Compound	Space group	Case	Theory	Result	measured
AgGa6Sn	P4/mmm	Cu substituting for Ag, 1 in 4	GGA-PBEsol	density of states N(E) averaged over approximately E<sub>F</sub> ± 0.4 eV 0.372 states/eV per atom	-
ordered In<sub>0.2</sub>Al<sub>0.8</sub>N	I-4	(1 0 0) surface, 14.2 Å thick layer	HSE	computed bandgap energy 2.02 eV	In0.2Al0.8N (alloy, P63mc): band gap = 4.24 eV (film, along c, 300 K, spectroscopic ellipsometry)
Mg<sub>3</sub>Y<sub>3</sub>Ir<sub>2</sub>Al	P31m	Ag-for-Ir substitution (AgIr), sublattice concentration 1/6	HISS	density of states N(E) averaged over approximately E<sub>F</sub> ± 0.4 eV 0.503 states/eV per atom	-
Ag<sub>2</sub>CdGeSe<sub>3</sub>Te	Cm	-	r²SCAN	cell length a 8.577 Å; length of lattice vector b 8.418 Å; unit-cell edge length c 7.443 Å	-
Ti<sub>4</sub>Al<sub>3</sub>	Cmmm	-	HISS	density of states N(E) averaged over approximately E<sub>F</sub> ± 0.4 eV 0.427 states/eV per atom	-
MgPb<sub>2</sub>SnSe<sub>4</sub>	C2/m	-	GGA-PBEsol	ΔE<sub>f</sub> -0.67 eV atom⁻¹	-
B<sub>3</sub>NPAs	Cm	neutral antisite B on the As sublattice (BAs), 24-atom supercell, referenced to the pure elements	GGA-PBEsol	formation energy 0.21 eV	-
RbSnBi	P63mc	Al substituting for Sn, 1 in 8	SevenNet-l3i5+D3(BJ) (machine-learned potential)	substitutional energy 0.63 eV	-